DFT results

| Crystal | Space group | System | Theory | Remark | Result | measured |
|---|---|---|---|---|---|---|
| GaBNP | R3m | (11-20) surface, 4.8 Å film | PBE+D4 | - | conduction band minimum below the vacuum level 4.75 eV | - |
| ScOs2 | P63/mmc | Hf substituting for Sc, 1 in 12 | r2SCAN | - | a-axis length 5.172 Å; length of lattice vector c 8.570 Å; doped-site bond distance d_avg, averaged over the 16 nearest neighbours 3.075 Å; relative change in mean atomic volume -0.026 % | - |
| hexagonal Na3Bi | P63/mmc | - | r2SCAN | - | a-axis length 6.969 Å; length of lattice vector c 5.601 Å | a = 5.448 Å (X-ray diffraction) |
| lutetium gallium oxide LuGaO3 | R3c | - | PBE | doubtful: it includes the strain energy of another functional's geometry | formation energy per atom -2.57 eV atom⁻¹ | - |
| Pt2GeSi | Pmc21 | neutral platinum monovacancy (V_{Pt}) (next to 4 Ge, 4 Pt and 2 Si), 32-atom cell | PBEsol | - | DOS within ~0.4 eV of E_F 0.258 states/eV per atom | - |
| PbSnSSe(11-20) surface | P3m1 | 4.1 Å film | PBE | - | conduction band minimum below the vacuum level 3.51 eV | - |
| cubic gallium monophosphide(110) surface | - | 7.8 Å film | PBE0@PBE | - | calculated smallest valence-to-conduction band gap at the same k-point 3.236 eV | bulk GaP (F-43m): smallest direct gap = 2.78 eV (E0 end point of the alloy series) |
| hafnium zirconate | Pban | lanthanum dopant on a zirconium site (La_{Zr}), 1 in 4 | PBEsol | - | a-axis length 5.150 Å; lattice constant b 5.221 Å; length of lattice vector c 5.129 Å; doped-site bond distance d_avg, averaged over the 8 nearest neighbours 2.416 Å; relative change in mean atomic volume 4.995 % | - |
| WMoSi4 | C2/m | (100) surface, 7.8 Å film | PBEsol | - | DOS within ~0.2 eV of E_F 0.561 states/eV per atom | - |
| Ta5NbC3N3 | Amm2 | (010) surface, 4.5 Å film | r2SCAN | - | DOS within ~0.2 eV of E_F 0.972 states/eV per atom | - |
| beta-trigermanium tetranitride(0001) surface | - | 7.8 Å film | PBE | - | calculated band gap 0.70 eV | - |
| hafnium tin oxide HfSnO4 | Cmmm | (010) slab, 10.2 Å film | SevenNet-0+D3(BJ) (machine-learned potential) | - | E_surf 1.49 J/m² | - |
| CrSb2 | Pnnm | (010) surface, 16.9 Å film | LDA | doubtful: it includes the strain energy of another functional's geometry | E_surf 1.22 J/m² | - |
| alpha-elemental iron | - | cobalt substitutional (Co_{Fe}), 1 in 32 | MACE-MPA-0 (machine-learned potential) | - | ΔE_sub -0.14 eV | - |
| Mo3SeS5 | - | freestanding sheet | PBE | doubtful: the cell and its end members may not have kept one structure | mixing energy relative to isostructural MoSe2 and MoS2 sheets 0.078 meV atom⁻¹ | - |
| Zr2GeSi3N8 | R-3m | - | PBEsol | - | crystallographic density D_x 5.215 g/cm^3; average nearest-neighbor distance 1.949 Å; a-axis length 5.845 Å; length of lattice vector c 14.57 Å; mean interatomic distance between germanium and its 4 nearest neighbouring atoms 2.016 Å; mean interatomic distance between zirconium and its 4 nearest neighbouring atoms 2.034 Å | - |
| Ti2CN | P4/mmm | boron dopant on a carbon site (B_{C}), 1 in 8 | PBEsol | - | DOS within ~0.4 eV of E_F 0.290 states/eV per atom | - |
| Al6As2PSb3(010) surface | Cm | 18.7 Å film | HSE06 | - | ionisation energy 5.23 eV | - |
| lead cadmium telluride Pb3CdTe4 | R-3m | - | PBEsol | - | volume per atom 31.7 Å³/atom | - |
| 2H-MoTe2 | P63/mmc | sheet, 1 layer | rev-vdW-DF2 | doubtful: two programs disagree under rev-vdW-DF2 | harmonic average of the effective mass of holes over crystal directions 0.689 m₀ | - |
| titanium molybdenum nitride TiMoN | P3m1 | neutral nitrogen monovacancy (V_{N}), 27-atom cell, from the pure elements | r2SCAN | - | E_f 3.11 eV | - |
| eta-AuSn4 | Ccce | - | PBEsol | - | DOS within ~0.2 eV of E_F 0.440 states/eV per atom | - |
| GeSi13 | R3m | neutral silicon monovacancy (V_{Si}) (site 10 of 13), 42-atom cell | PBEsol | doubtful | M_tot per cell 0.104 μ_B; max. atomic spin moment m_s 0.011 μ_B | - |
| magnesium nickel sulfide MgNi4S6 | R-3 | (0001) slab, 5.3 Å film | PBEsol | - | DOS within ~0.2 eV of E_F 0.885 states/eV per atom; spin polarization P close to the Fermi level -38.64 %; max. atomic spin moment m_s 0.489 μ_B | - |
| Co4Ni2PtCu5 intermetallic | Pmm2 | - | EAM (force field) | - | G_VRH 60.12 GPa; E_Hill 159.8 GPa; maximum zone-centre vibrational frequency of the computational cell 298.4 cm⁻¹; energy of mixing ΔE_mix (reference states: Co4Ni3Cu5 and Co4Pt3Cu5, both in space group Pmm2) -7.597 meV atom⁻¹; VRH Poisson's ratio 0.329; isotropic aggregate V_P 4.757 km/s | - |
| GeC3 | P-4m2 | - | LDA | - | volume per atom 8.3 Å³/atom | - |
| hafnium zirconium hydride HfZrH4 | C2/m | - | PBEsol | - | formation energy per atom -0.72 eV atom⁻¹ | - |
| Hg4S2SeTe(010) surface | Cm | 8.6 Å film | PBEsol | - | E_surf 0.15 J/m² | - |
| zinc blende tantalum(IV) carbide(110) surface | - | 8.4 Å film | LDA | - | E_surf 2.60 J/m² | TaC (phase not stated): mean surface energy = 1.29 J/m² (1373 K) |
| Cu | Fm-3m | neutral O interstitial, 27-atom cell, from the pure elements | SevenNet-l3i5 (machine-learned potential) | - | E_f 0.33 eV | - |
| Y3Sb2P | Immm | - | PW91 | doubtful: it includes the strain energy of another functional's geometry | formation energy per atom -1.32 eV atom⁻¹ | - |
| strontium aluminum indium sulfide SrAlInS4 | Ama2 | - | PBE | - | effective mass of electrons 0.37 m₀ | - |